DFT results

cubic KBaP in No. 216 by SCAN -> V/N 37 A^3/atom
VRuCoGa in F-43m by SevenNet-l3i5 (machine-learned potential) -> V/N 13 A^3/atom
cubic Sc$_{4}$NiPt$_{3}$Cu$_{4}$Sn$_{4}$ in No. 215, +3% biaxial strain in the (001) plane by DFT-PBEsol -> V/N 16 A^3/atom
TaMoCo5Pt in P4/mmm by r2SCAN+rVV10 -> V/N 12 A^3/atom
monoclinic PdPtB in No. 10, +0.75% biaxial strain in the (001) plane by DFT-r2SCAN -> V/N 13 A^3/atom
MnP-type iridium monosilicide in No. 62 by SevenNet-l3i5 (machine-learned potential) -> V/N 14 A^3/atom; vs lab value: volume 13.99 Å³/atom (diffraction)
Li8Se3SO16 in P2 by DFT (LDA) -> V/N 11 A^3/atom
Ca2Cu2AsSb in Ama2 by PET-OMAD-S (machine-learned potential) -> V/N 21 A^3/atom